Relaxed structures from a DFT study of Ir on Hf's site in HfSiO4 (I41/amd)

They can include metastable forms and reference structures, such as a clean host or a free molecule. Learned potentials proposed many of the starting structures, and made any amorphous part.

A periodic cell (Hf15IrO64Si16, charge -1), relaxed in r2SCAN with forces of up to 0.34 eV/Å left:
96
Lattice="6.5812 -6.5812 5.9708 6.5812 6.5812 5.9708 -6.5812 -6.5812 5.9708" pbc="T T T"
O -1.22 -1.648 2.658
O 1.22 -1.648 2.658
Si 0 -1.649 3.726
Hf 3.297 1.643 3.733
O 3.316 -2.864 4.144
O 3.318 -0.433 4.145
O 0 -2.862 4.808
O 0 -0.438 4.811
Hf 0 -4.928 5.238
Si 3.354 -1.649 5.234
O -4.505 -4.944 5.633
O 2.075 -4.935 5.649
O 4.505 -4.944 5.632
O 2.076 1.636 5.649
O 4.504 1.647 5.632
O -2.075 -4.934 5.65
O 2.098 -1.649 6.293
O 4.541 -1.647 6.332
Si -3.3 -4.937 6.72
Si 3.3 -4.937 6.719
Hf 0 -1.649 6.698
Si 3.3 1.638 6.72
Hf 6.583 4.935 6.713
O 6.581 -6.148 7.147
O 0 -3.711 7.112
O 6.582 -3.72 7.141
O 6.582 0.426 7.14
O 0 -6.139 7.15
Ir 6.583 -1.649 7.175
O 6.581 2.854 7.151
O -3.297 -6.154 7.798
O 3.297 -6.154 7.798
O -3.306 -3.721 7.798
O 3.306 -3.722 7.798
O 3.307 0.424 7.799
O 3.299 2.855 7.799
Hf -3.279 -8.23 8.214
Hf 3.279 -8.23 8.216
Si 0 -4.912 8.216
Si 6.582 -4.932 8.223
Hf 3.267 -1.65 8.193
Si 6.582 1.636 8.224
O -1.219 -8.231 8.59
O 1.219 -8.231 8.59
O -1.209 -1.65 8.613
O 1.21 -1.649 8.613
O 5.305 -1.654 8.769
O 7.858 -1.655 8.77
O -1.234 -4.862 9.263
O 1.234 -4.862 9.262
O 5.366 -4.933 9.309
O 7.797 -4.933 9.31
O 5.365 1.634 9.309
O 7.798 1.635 9.31
Si 0 -8.231 9.706
Hf 3.283 -4.937 9.708
Si 0 -1.65 9.71
Hf 3.281 1.641 9.709
Hf 9.881 1.641 9.705
Si 6.581 -1.651 9.804
O 3.265 -9.446 10.115
O 3.265 -7.014 10.116
O 3.271 -2.866 10.122
O 9.893 -2.866 10.122
O 3.273 -0.431 10.121
O 9.891 -0.431 10.122
O -0.001 -9.569 10.567
O 0 -6.891 10.563
O -0.001 -2.865 10.79
O 6.581 -2.879 10.839
O 0 -0.434 10.789
O 6.582 -0.42 10.836
Hf 0.001 -11.462 11.187
Si 3.227 -8.23 11.205
Hf 0.002 -4.999 11.186
Hf 6.58 -4.953 11.21
Si 3.282 -1.648 11.196
Si 9.881 -1.649 11.197
O 2.077 -4.934 11.604
O 4.506 -4.946 11.621
O 2.039 -8.229 12.301
O 4.483 -8.231 12.263
O 2.074 -1.648 12.282
O 4.506 -1.648 12.267
O 8.657 -1.649 12.267
O 11.089 -1.648 12.283
Si 3.282 -4.943 12.691
Hf 6.581 -1.651 12.742
O 6.582 -6.169 13.084
O 6.582 -3.742 13.121
O 3.274 -6.158 13.77
O 3.283 -3.725 13.769
Hf 3.314 -8.23 14.161
Si 6.581 -4.967 14.187
O 5.348 -5.018 15.235
O 7.815 -5.017 15.234

A periodic cell (Hf15IrO64Si16, charge +1), relaxed in r2SCAN with forces of up to 0.16 eV/Å left:
96
Lattice="6.5812 -6.5812 5.9708 6.5812 6.5812 5.9708 -6.5812 -6.5812 5.9708" pbc="T T T"
O -1.227 -1.657 2.658
O 1.215 -1.656 2.658
Si -0.006 -1.664 3.729
Hf 3.299 1.645 3.733
O 3.32 -2.872 4.166
O 3.357 -0.437 4.159
O -0.005 -2.879 4.803
O -0.006 -0.461 4.831
Hf -0.006 -4.943 5.221
Si 3.366 -1.653 5.233
O -4.516 -4.958 5.638
O 4.504 -4.957 5.637
O -2.081 -4.941 5.638
O 2.069 -4.941 5.636
O 2.064 1.631 5.646
O 4.492 1.667 5.627
O 2.143 -1.645 6.315
O 4.585 -1.65 6.365
Si -3.3 -4.941 6.721
Si 3.287 -4.942 6.72
Hf -0.007 -1.657 6.697
Si 3.287 1.642 6.719
Hf 6.577 4.897 6.724
Ir 6.576 -1.789 6.896
O 6.572 0.338 7.044
O 6.575 -6.176 7.128
O 6.577 -3.793 7.099
O -0.007 -3.711 7.083
O 6.576 2.795 7.145
O -0.004 -6.156 7.17
O -3.283 -6.157 7.805
O 3.27 -6.158 7.805
O -3.335 -3.711 7.786
O 3.323 -3.713 7.786
O 3.28 0.42 7.8
O 3.292 2.853 7.809
Hf -3.288 -8.236 8.215
Hf 3.275 -8.236 8.218
Si 6.576 -4.986 8.233
Si -0.006 -4.895 8.207
Hf 3.23 -1.652 8.226
Si 6.576 1.54 8.184
O -1.218 -8.312 8.639
O 1.206 -8.317 8.637
O -1.214 -1.654 8.614
O 1.202 -1.653 8.615
O 5.405 -1.669 8.593
O 7.746 -1.657 8.593
O -1.247 -4.789 9.247
O 1.235 -4.784 9.246
O 5.358 -4.964 9.299
O 7.793 -4.963 9.301
O 5.363 1.569 9.277
O 7.788 1.566 9.278
Si -0.005 -8.116 9.708
Hf 3.269 -4.937 9.707
Si -0.006 -1.639 9.705
Hf 3.294 1.643 9.706
Hf 9.857 1.641 9.703
Si 6.575 -1.667 9.756
O 3.25 -9.453 10.138
O 3.213 -7.019 10.13
O 3.331 -2.851 10.105
O 9.821 -2.85 10.105
O 3.3 -0.442 10.109
O 9.853 -0.442 10.109
O 0 -6.749 10.468
O 6.578 -2.89 10.784
O -0.006 -2.828 10.806
O -0.006 -0.416 10.772
O 6.572 -0.45 10.797
O -0.008 -9.214 10.979
Hf -0.005 -11.56 11.196
Si 3.203 -8.234 11.205
Hf 6.574 -4.964 11.211
Hf -0.004 -4.907 11.169
Si 3.294 -1.649 11.206
Si 9.858 -1.649 11.206
O 2.077 -4.915 11.6
O 4.505 -4.949 11.616
O 1.982 -8.23 12.336
O 4.427 -8.225 12.285
O 2.07 -1.654 12.272
O 11.081 -1.656 12.274
O 4.509 -1.648 12.286
O 8.642 -1.647 12.285
Si 3.283 -4.939 12.69
Hf 6.575 -1.666 12.733
O 6.575 -6.171 13.13
O 6.575 -3.741 13.085
O 3.291 -6.16 13.77
O 3.276 -3.728 13.78
Hf 3.34 -8.231 14.194
Si 6.575 -4.93 14.188
O 5.371 -4.89 15.287
O 7.78 -4.891 15.285

A periodic cell (Hf15IrO64Si16, charge +1, atomic moments summing to 1.9 μB), relaxed in r2SCAN with forces of up to 0.17 eV/Å left:
96
Lattice="6.5812 -6.5812 5.9708 6.5812 6.5812 5.9708 -6.5812 -6.5812 5.9708" pbc="T T T"
O -1.226 -1.653 2.65
O 1.215 -1.652 2.65
Si -0.005 -1.655 3.719
Hf 3.296 1.639 3.732
O 3.337 -2.868 4.16
O 3.35 -0.434 4.157
O -0.005 -2.865 4.804
O -0.006 -0.448 4.815
Hf -0.007 -4.93 5.24
Si 3.385 -1.65 5.23
O -4.523 -4.942 5.638
O -2.085 -4.93 5.642
O 2.074 -4.933 5.639
O 4.511 -4.941 5.637
O 2.073 1.631 5.643
O 4.506 1.644 5.631
O 4.636 -1.651 6.333
O 2.159 -1.648 6.313
Si -3.307 -4.934 6.719
Si 3.295 -4.935 6.718
Hf -0.006 -1.653 6.68
Si 3.295 1.636 6.717
Hf 6.578 4.922 6.717
O -0.006 -6.139 7.15
O 6.575 -6.117 7.122
O -0.004 -3.701 7.098
O 6.576 -3.684 7.133
Ir 6.577 -1.695 7.055
O 6.574 0.328 7.114
O 6.575 2.788 7.129
O -3.294 -6.148 7.805
O 3.283 -6.147 7.805
O -3.341 -3.702 7.786
O 3.326 -3.704 7.786
O 3.312 0.409 7.79
O 3.293 2.847 7.806
Hf -3.281 -8.231 8.208
Hf 3.269 -8.231 8.212
Si -0.006 -4.902 8.202
Si 6.576 -4.94 8.232
Hf 3.212 -1.65 8.233
Si 6.576 1.586 8.215
O -1.221 -8.26 8.601
O 1.209 -8.26 8.601
O -1.208 -1.651 8.609
O 1.197 -1.65 8.609
O 5.375 -1.65 8.669
O 7.777 -1.647 8.67
O 5.357 -4.925 9.298
O 7.793 -4.927 9.3
O -1.24 -4.833 9.254
O 1.227 -4.834 9.254
O 5.359 1.593 9.291
O 7.792 1.591 9.292
Si -0.006 -8.204 9.705
Hf 3.273 -4.941 9.708
Si -0.005 -1.645 9.711
Hf 3.28 1.645 9.71
Hf 9.87 1.645 9.705
Si 6.576 -1.654 9.809
O 3.232 -9.449 10.131
O 3.222 -7.015 10.128
O 3.297 -2.856 10.11
O 9.855 -2.855 10.111
O 3.286 -0.439 10.111
O 9.868 -0.441 10.111
O -0.007 -6.864 10.559
O -0.008 -9.466 10.716
O 6.578 -2.885 10.816
O -0.007 -2.85 10.796
O -0.007 -0.428 10.783
O 6.575 -0.427 10.824
Hf -0.004 -4.954 11.144
Hf -0.004 -11.502 11.158
Si 3.184 -8.231 11.201
Hf 6.574 -4.96 11.215
Si 3.283 -1.648 11.204
Si 9.869 -1.648 11.206
O 2.063 -4.938 11.604
O 4.497 -4.95 11.615
O 1.93 -8.231 12.3
O 4.411 -8.23 12.283
O 2.066 -1.651 12.277
O 11.085 -1.652 12.279
O 4.504 -1.649 12.275
O 8.647 -1.648 12.276
Si 3.274 -4.946 12.689
Hf 6.574 -1.655 12.751
O 6.577 -6.18 13.093
O 6.575 -3.747 13.099
O 3.257 -6.174 13.761
O 3.276 -3.734 13.777
Hf 3.358 -8.23 14.2
Si 6.575 -4.96 14.174
O 5.354 -4.977 15.246
O 7.796 -4.975 15.245

A periodic cell (Hf15IrO64Si16, charge +3), relaxed in r2SCAN with forces of up to 0.20 eV/Å left:
96
Lattice="6.5812 -6.5812 5.9708 6.5812 6.5812 5.9708 -6.5812 -6.5812 5.9708" pbc="T T T"
O -1.21 -1.647 2.641
O 1.21 -1.647 2.642
Si 0 -1.646 3.731
Hf 3.284 1.639 3.729
O 3.322 -2.864 4.144
O 3.324 -0.428 4.145
O 0 -2.856 4.821
O 0 -0.437 4.82
Hf -0.001 -4.924 5.231
Si 3.338 -1.646 5.203
O -4.517 -4.936 5.64
O -2.076 -4.935 5.634
O 2.076 -4.935 5.632
O 4.517 -4.936 5.638
O 2.076 1.643 5.632
O 4.517 1.645 5.638
O 2.155 -1.647 6.317
O 4.596 -1.647 6.314
Si -3.292 -4.936 6.717
Si 3.292 -4.935 6.716
Hf 0 -1.645 6.696
Ir 6.583 -1.645 6.717
Si 3.292 1.643 6.716
Hf 6.583 4.936 6.738
O 0.001 -6.162 7.121
O 6.581 -6.074 7.116
O 0.001 -3.712 7.144
O 6.581 -3.633 7.117
O 6.583 0.34 7.121
O 6.581 2.78 7.117
O -3.292 -6.153 7.799
O 3.292 -6.152 7.799
O -3.289 -3.71 7.795
O 3.29 -3.711 7.795
O 3.292 0.418 7.793
O 3.293 2.859 7.8
Hf -3.303 -8.228 8.2
Hf 3.303 -8.227 8.204
Si 0 -4.948 8.2
Si 6.582 -4.89 8.229
Hf 3.207 -1.646 8.233
Si 6.582 1.597 8.231
O 5.43 -1.649 8.504
O 7.736 -1.65 8.507
O -1.203 -1.646 8.615
O 1.204 -1.646 8.614
O -1.218 -8.228 8.662
O 1.217 -8.227 8.661
O -1.202 -4.971 9.306
O 1.203 -4.971 9.306
O 5.363 -4.905 9.287
O 7.799 -4.903 9.288
O 5.362 1.613 9.288
O 7.8 1.613 9.289
Si 0 -8.227 9.701
Hf 3.296 -4.942 9.704
Si 0.001 -1.646 9.701
Si 6.582 -1.647 9.703
Hf 3.294 1.649 9.704
Hf 9.868 1.65 9.699
O 3.259 -9.446 10.115
O 3.259 -7.008 10.116
O 3.325 -2.849 10.096
O 9.839 -2.848 10.097
O 3.326 -0.443 10.097
O 9.838 -0.443 10.098
O 6.581 -2.863 10.743
O 6.582 -0.429 10.741
O -0.001 -2.849 10.788
O -0.001 -0.445 10.79
O 0 -9.38 10.898
O -0.001 -7.074 10.898
Hf 0.002 -11.603 11.171
Si 3.243 -8.227 11.173
Hf 0.002 -4.853 11.171
Hf 6.58 -4.95 11.204
Si 3.302 -1.646 11.202
Si 9.862 -1.646 11.203
O 2.064 -4.936 11.61
O 4.506 -4.938 11.604
O 1.987 -8.226 12.285
O 4.427 -8.227 12.286
O 2.067 -1.646 12.259
O 4.516 -1.646 12.281
O 8.647 -1.646 12.282
O 11.096 -1.646 12.261
Si 3.29 -4.938 12.687
Hf 6.58 -1.648 12.689
O 6.582 -6.161 13.113
O 6.582 -3.711 13.093
O 3.291 -6.164 13.765
O 3.289 -3.721 13.77
Hf 3.375 -8.227 14.201
Si 6.581 -4.926 14.172
O 5.379 -4.904 15.278
O 7.784 -4.904 15.277

A periodic cell (Hf15IrO64Si16, charge +3, atomic moments summing to 1.8 μB), relaxed in r2SCAN with forces of up to 0.23 eV/Å left:
96
Lattice="6.5812 -6.5812 5.9708 6.5812 6.5812 5.9708 -6.5812 -6.5812 5.9708" pbc="T T T"
O -1.219 -1.653 2.652
O 1.221 -1.653 2.653
Si 0.001 -1.661 3.726
Hf 3.295 1.647 3.732
O 3.341 -2.871 4.166
O 3.378 -0.431 4.161
O 0 -2.876 4.801
O 0 -0.454 4.824
Hf 0 -4.94 5.216
Si 3.379 -1.651 5.222
O -4.523 -4.932 5.643
O -2.079 -4.936 5.633
O 2.08 -4.937 5.631
O 4.523 -4.933 5.643
O 2.076 1.633 5.638
O 4.509 1.657 5.63
O 2.176 -1.645 6.318
O 4.642 -1.652 6.36
Si -3.297 -4.933 6.718
Si 3.296 -4.934 6.717
Hf 0.001 -1.644 6.683
Si 3.295 1.641 6.716
Hf 6.584 4.908 6.732
Ir 6.583 -1.786 6.897
O 6.58 0.298 7.034
O 6.581 -6.141 7.113
O 0 -3.702 7.086
O 6.582 -3.738 7.095
O 6.581 2.771 7.13
O -0.001 -6.153 7.159
O -3.281 -6.148 7.804
O 3.281 -6.148 7.806
O -3.335 -3.697 7.782
O 3.332 -3.7 7.783
O 3.302 0.413 7.79
O 3.298 2.851 7.807
Hf -3.287 -8.234 8.206
Hf 3.29 -8.234 8.206
Si 6.582 -4.977 8.235
Si -0.005 -4.896 8.191
Hf 3.214 -1.642 8.245
Si 6.582 1.532 8.185
O -1.214 -8.3 8.631
O 1.217 -8.3 8.631
O 5.415 -1.657 8.585
O 7.747 -1.654 8.586
O -1.203 -1.647 8.606
O 1.203 -1.647 8.606
O -1.239 -4.798 9.244
O 1.236 -4.803 9.24
O 5.362 -4.94 9.288
O 7.801 -4.94 9.289
O 5.367 1.556 9.267
O 7.795 1.556 9.267
Si 0.001 -8.119 9.689
Hf 3.29 -4.935 9.708
Si 0 -1.633 9.699
Hf 3.296 1.644 9.701
Hf 9.865 1.645 9.696
Si 6.581 -1.661 9.76
O 3.242 -9.452 10.136
O 3.207 -7.012 10.131
O 3.325 -2.848 10.106
O 9.838 -2.847 10.106
O 3.295 -0.438 10.11
O 9.868 -0.438 10.11
O 0.013 -6.746 10.466
O 6.582 -2.886 10.782
O 0 -2.824 10.798
O 0 -0.419 10.774
O 6.581 -0.444 10.795
O -0.001 -9.207 10.964
Hf 0.001 -11.574 11.162
Si 3.203 -8.232 11.193
Hf 6.582 -4.96 11.214
Hf 0 -4.874 11.159
Si 3.294 -1.645 11.208
Si 9.869 -1.645 11.209
O 2.072 -4.922 11.599
O 4.506 -4.948 11.61
O 1.94 -8.233 12.329
O 4.406 -8.225 12.288
O 2.07 -1.652 12.274
O 11.094 -1.652 12.274
O 4.511 -1.644 12.284
O 8.652 -1.643 12.285
Si 3.285 -4.94 12.686
Hf 6.58 -1.665 12.719
O 6.582 -6.168 13.118
O 6.582 -3.737 13.083
O 3.278 -6.169 13.759
O 3.283 -3.73 13.778
Hf 3.366 -8.224 14.215
Si 6.581 -4.932 14.178
O 5.376 -4.901 15.278
O 7.786 -4.9 15.277

A periodic cell (Hf15IrO64Si16, charge -3), relaxed in r2SCAN with forces of up to 0.33 eV/Å left:
96
Lattice="6.5812 -6.5812 5.9708 6.5812 6.5812 5.9708 -6.5812 -6.5812 5.9708" pbc="T T T"
O -1.23 -1.607 2.7
O 1.23 -1.607 2.7
Si 0 -1.604 3.76
Hf 3.299 1.662 3.751
O 3.3 -2.861 4.124
O 3.304 -0.421 4.165
O 0 -2.816 4.84
O 0 -0.38 4.83
Hf 0.001 -4.896 5.245
Si 3.299 -1.66 5.227
O -4.514 -4.895 5.645
O 4.515 -4.895 5.646
O 4.5 1.695 5.634
O -2.081 -4.914 5.664
O 2.082 -4.914 5.664
O 2.088 1.638 5.655
Ir 6.583 -1.914 6.103
O 4.51 -1.758 6.289
O 2.081 -1.619 6.302
Si -3.302 -4.914 6.731
Si 3.303 -4.914 6.731
Si 3.307 1.641 6.728
Hf 6.58 4.985 6.738
Hf 0.001 -1.54 6.77
O 0.001 -6.09 7.133
O 6.582 -3.753 7.078
O 6.582 0.588 7.1
O 6.582 -6.16 7.226
O 0.001 -3.665 7.153
O 6.582 2.986 7.204
O -3.317 -6.139 7.801
O 3.317 -6.139 7.8
O -3.283 -3.717 7.824
O 3.285 -3.716 7.823
O 3.399 0.413 7.777
O 3.265 2.857 7.806
Hf -3.266 -8.214 8.224
Hf 3.267 -8.214 8.222
Si 0.001 -4.886 8.229
Si 6.582 -4.889 8.232
Hf 3.373 -1.642 8.223
Si 6.581 1.712 8.223
O -1.225 -8.12 8.617
O 1.225 -8.125 8.619
O -1.222 -1.604 8.644
O 1.222 -1.603 8.645
O 5.266 -1.653 8.816
O 7.896 -1.654 8.816
O 1.323 1.302 9.221
O -1.229 -4.901 9.283
O 1.23 -4.901 9.284
O 5.361 -4.874 9.311
O 7.803 -4.874 9.311
O 5.37 1.699 9.325
O 7.793 1.7 9.324
O -0.009 -10.051 9.638
Si -0.001 -8.38 9.746
Hf 3.284 -4.919 9.719
Si 0 -1.6 9.729
Si 6.581 -1.619 9.714
Hf 3.277 1.618 9.702
Hf 9.886 1.617 9.705
O 3.284 -9.442 10.096
O 3.279 -7.003 10.136
O 3.242 -2.866 10.155
O 9.922 -2.867 10.155
O 3.289 -0.416 10.165
O 9.872 -0.417 10.165
O 0.001 -6.93 10.675
O 0 -2.832 10.797
O 6.58 -2.822 10.841
O 6.581 -0.386 10.814
O 0.001 -0.409 10.856
Hf 0 -11.432 11.188
Si 3.284 -8.241 11.198
Si 3.285 -1.644 11.215
Si 9.878 -1.644 11.215
Hf 0 -4.957 11.259
Hf 6.582 -4.882 11.266
O 2.082 -4.885 11.604
O 4.494 -4.945 11.625
O 2.074 -8.341 12.26
O 4.502 -8.199 12.274
O 2.083 -1.634 12.31
O 4.504 -1.64 12.288
O 8.659 -1.641 12.288
O 11.08 -1.633 12.31
Si 3.275 -4.941 12.698
Hf 6.582 -1.595 12.713
O 6.582 -6.054 13.104
O 6.58 -3.686 13.094
O 3.179 -6.168 13.747
O 3.319 -3.726 13.777
Hf 3.209 -8.224 14.196
Si 6.58 -4.807 14.318
O 5.257 -5.288 15.188

A periodic cell (Hf15IrO64Si16, charge -2, atomic moments summing to 1 μB), relaxed in r2SCAN with forces of up to 0.37 eV/Å left:
96
Lattice="6.5812 -6.5812 5.9708 6.5812 6.5812 5.9708 -6.5812 -6.5812 5.9708" pbc="T T T"
O -1.224 -1.621 2.675
O 1.224 -1.62 2.675
Si 0 -1.625 3.741
Hf 3.298 1.662 3.739
O 3.306 -2.857 4.132
O 3.305 -0.42 4.153
O 0 -2.843 4.816
O 0 -0.403 4.804
Hf 0 -4.931 5.23
Si 3.299 -1.648 5.229
O -4.505 -4.924 5.636
O 4.505 -4.924 5.635
O 4.497 1.674 5.634
O -2.077 -4.919 5.653
O 2.078 -4.92 5.651
O 2.073 1.644 5.651
Ir 6.582 -1.755 6.278
O 4.491 -1.691 6.322
O 2.07 -1.637 6.289
Si -3.299 -4.922 6.725
Si 3.299 -4.921 6.724
Hf 0 -1.628 6.723
Si 3.295 1.646 6.723
Hf 6.583 4.964 6.738
O 0 -6.124 7.141
O 0 -3.704 7.128
O 6.581 -3.728 7.073
O 6.58 0.546 7.086
O 6.581 -6.141 7.172
O 6.581 2.946 7.185
O -3.303 -6.143 7.798
O 3.304 -6.142 7.798
O -3.289 -3.718 7.813
O 3.29 -3.719 7.813
O 3.328 0.43 7.795
O 3.281 2.865 7.799
Hf -3.283 -8.217 8.215
Hf 3.283 -8.217 8.217
Si 0 -4.91 8.222
Si 6.582 -4.877 8.207
Hf 3.363 -1.642 8.224
Si 6.582 1.675 8.214
O -1.227 -8.158 8.596
O 1.228 -8.157 8.594
O -1.218 -1.636 8.623
O 1.218 -1.635 8.623
O 5.249 -1.65 8.86
O 7.914 -1.649 8.861
O -1.227 -4.89 9.279
O 1.228 -4.89 9.278
O 5.365 -4.888 9.298
O 7.797 -4.888 9.299
O 5.366 1.667 9.309
O 7.797 1.666 9.31
Si 0.001 -8.237 9.687
Hf 3.283 -4.918 9.714
Si 0 -1.644 9.701
Si 6.581 -1.634 9.728
Hf 3.286 1.636 9.703
Hf 9.877 1.637 9.699
O 3.276 -9.438 10.102
O 3.278 -7.001 10.123
O 3.225 -2.87 10.152
O 9.939 -2.869 10.151
O 3.243 -0.407 10.154
O 9.921 -0.407 10.154
O 0.002 -9.729 10.311
O 0.001 -6.897 10.637
O -0.001 -2.85 10.795
O 0 -0.441 10.807
O 6.581 -0.407 10.832
O 6.581 -2.85 10.851
Hf 0.002 -11.536 11.191
Si 3.282 -8.229 11.199
Hf 0.002 -4.926 11.246
Hf 6.581 -4.908 11.206
Si 3.275 -1.639 11.203
Si 9.888 -1.639 11.203
O 2.085 -4.908 11.606
O 4.51 -4.937 11.623
O 2.09 -8.274 12.291
O 4.512 -8.219 12.259
O 2.072 -1.631 12.3
O 4.497 -1.641 12.276
O 8.667 -1.641 12.276
O 11.091 -1.632 12.301
Si 3.286 -4.936 12.694
Hf 6.581 -1.628 12.695
O 6.582 -6.144 13.064
O 6.583 -3.714 13.156
O 3.254 -6.152 13.766
O 3.301 -3.716 13.769
Hf 3.218 -8.222 14.192
Si 6.582 -4.968 14.193
O 5.333 -5.094 15.218
O 7.831 -5.095 15.217

A periodic cell (Hf15IrO64Si16, atomic moments summing to 0.9 μB), relaxed in r2SCAN with forces of up to 0.15 eV/Å left:
96
Lattice="6.5812 -6.5812 5.9708 6.5812 6.5812 5.9708 -6.5812 -6.5812 5.9708" pbc="T T T"
O -1.218 -1.649 2.649
O 1.218 -1.649 2.65
Si 0 -1.649 3.72
Hf 3.298 1.639 3.734
O 3.329 -2.865 4.149
O 3.329 -0.433 4.149
O 0 -2.861 4.805
O 0 -0.438 4.806
Hf -0.001 -4.922 5.246
Si 3.375 -1.649 5.232
O -4.514 -4.934 5.637
O -2.079 -4.932 5.648
O 2.08 -4.932 5.647
O 4.514 -4.935 5.636
O 2.08 1.634 5.647
O 4.514 1.637 5.636
O 2.128 -1.649 6.301
O 4.592 -1.649 6.325
Si -3.303 -4.933 6.72
Si 3.303 -4.933 6.72
Hf 0 -1.648 6.683
Si 3.303 1.635 6.719
Hf 6.583 4.934 6.717
O 0 -6.134 7.149
O 6.581 -6.106 7.134
O 0 -3.704 7.109
O 6.581 2.809 7.135
O 6.581 -3.652 7.164
Ir 6.583 -1.65 7.184
O 6.581 0.354 7.165
O -3.297 -6.149 7.801
O 3.297 -6.148 7.802
O -3.32 -3.711 7.794
O 3.32 -3.713 7.795
O 3.32 0.414 7.794
O 3.298 2.85 7.802
Hf -3.278 -8.23 8.213
Hf 3.277 -8.23 8.215
Si 0 -4.906 8.21
Si 6.582 -4.917 8.232
Hf 3.237 -1.649 8.208
Si 6.582 1.62 8.232
O -1.219 -8.23 8.595
O 1.219 -8.23 8.594
O -1.204 -1.649 8.61
O 1.204 -1.649 8.609
O 5.334 -1.649 8.743
O 7.829 -1.65 8.745
O -1.232 -4.852 9.262
O 1.232 -4.852 9.261
O 5.364 -4.917 9.306
O 7.798 -4.917 9.307
O 5.364 1.618 9.306
O 7.799 1.619 9.307
Si 0 -8.23 9.709
Hf 3.282 -4.941 9.709
Si 0 -1.649 9.712
Hf 3.28 1.643 9.71
Hf 9.882 1.644 9.705
Si 6.581 -1.65 9.832
O 3.253 -9.447 10.119
O 3.253 -7.013 10.119
O 3.281 -2.862 10.117
O 9.884 -2.862 10.118
O 3.281 -0.435 10.117
O 9.883 -0.436 10.118
O -0.001 -9.565 10.578
O 0 -6.895 10.577
O -0.001 -2.861 10.793
O 6.581 -2.882 10.843
O -0.001 -0.437 10.793
O 6.581 -0.416 10.843
Hf 0.001 -11.478 11.156
Si 3.207 -8.23 11.202
Hf 0.002 -4.983 11.156
Hf 6.58 -4.958 11.217
Si 3.283 -1.649 11.2
Si 9.88 -1.649 11.201
O 2.067 -4.944 11.608
O 4.502 -4.947 11.619
O 1.989 -8.23 12.294
O 4.453 -8.231 12.271
O 2.072 -1.649 12.281
O 4.507 -1.649 12.271
O 8.656 -1.649 12.271
O 11.091 -1.649 12.282
Si 3.278 -4.946 12.691
Hf 6.581 -1.65 12.76
O 6.582 -6.175 13.079
O 6.582 -3.745 13.12
O 3.261 -6.168 13.765
O 3.283 -3.731 13.772
Hf 3.344 -8.23 14.176
Si 6.581 -4.973 14.18
O 5.35 -5.027 15.233
O 7.813 -5.027 15.232

A periodic cell (Hf15IrO64Si16, charge +2, atomic moments summing to 0.9 μB), relaxed in r2SCAN with forces of up to 0.13 eV/Å left:
96
Lattice="6.5812 -6.5812 5.9708 6.5812 6.5812 5.9708 -6.5812 -6.5812 5.9708" pbc="T T T"
O -1.221 -1.639 2.652
O 1.221 -1.639 2.652
Si 0 -1.631 3.722
Hf 3.28 1.641 3.726
O 3.379 -2.86 4.159
O 3.341 -0.423 4.166
O 0 -2.837 4.823
O 0 -0.417 4.797
Hf 0 -4.913 5.242
Si 3.38 -1.643 5.222
O -4.507 -4.951 5.628
O 4.507 -4.953 5.627
O -2.074 -4.926 5.639
O 2.075 -4.926 5.637
O 2.083 1.643 5.629
O 4.524 1.644 5.64
O 2.176 -1.652 6.316
O 4.638 -1.638 6.363
Si -3.296 -4.935 6.714
Si 3.296 -4.935 6.713
Hf 0 -1.639 6.681
Si 3.298 1.64 6.717
Hf 6.583 4.975 6.729
Ir 6.583 -1.505 6.899
O 6.581 -3.586 7.042
O 0.001 -6.134 7.108
O 6.581 -6.06 7.131
O 0 -3.702 7.15
O 6.581 0.453 7.098
O 6.581 2.856 7.116
O -3.299 -6.144 7.807
O 3.299 -6.143 7.807
O -3.299 -3.705 7.79
O 3.3 -3.707 7.79
O 3.343 0.403 7.778
O 3.28 2.853 7.804
Hf -3.281 -8.224 8.206
Hf 3.28 -8.223 8.209
Si 0 -4.942 8.206
Si 6.582 -4.824 8.186
Hf 3.214 -1.647 8.244
Si 6.582 1.691 8.238
O -1.212 -8.144 8.631
O 1.212 -8.148 8.631
O -1.202 -1.642 8.607
O 1.203 -1.642 8.607
O 5.415 -1.636 8.589
O 7.748 -1.635 8.589
O -1.204 -4.974 9.306
O 1.205 -4.974 9.306
O 5.367 -4.846 9.269
O 7.795 -4.846 9.27
O 5.361 1.653 9.29
O 7.803 1.653 9.291
Si 0 -8.353 9.695
Hf 3.301 -4.939 9.701
Si 0.001 -1.653 9.701
Hf 3.271 1.64 9.705
Hf 9.892 1.641 9.701
Si 6.581 -1.631 9.762
O 3.203 -9.442 10.129
O 3.241 -7.003 10.136
O 3.296 -2.855 10.108
O 9.869 -2.855 10.109
O 3.332 -0.447 10.104
O 9.832 -0.448 10.104
O -0.004 -9.711 10.47
O -0.001 -2.874 10.77
O 6.582 -2.847 10.797
O 0 -0.471 10.807
O 6.581 -0.405 10.782
O 0.001 -7.25 10.971
Hf 0.001 -11.564 11.144
Si 3.202 -8.224 11.192
Hf 0.002 -4.879 11.164
Hf 6.581 -4.935 11.195
Si 3.296 -1.648 11.207
Si 9.867 -1.648 11.208
O 2.057 -4.937 11.613
O 4.499 -4.939 11.601
O 1.944 -8.22 12.333
O 4.407 -8.233 12.286
O 2.073 -1.643 12.273
O 4.513 -1.65 12.283
O 8.651 -1.65 12.284
O 11.091 -1.642 12.274
Si 3.284 -4.942 12.688
Hf 6.581 -1.632 12.732
O 6.583 -6.171 13.044
O 6.581 -3.724 13.135
O 3.238 -6.179 13.748
O 3.303 -3.728 13.775
Hf 3.367 -8.228 14.212
Si 6.581 -4.987 14.167
O 5.341 -5.101 15.209
O 7.822 -5.098 15.209
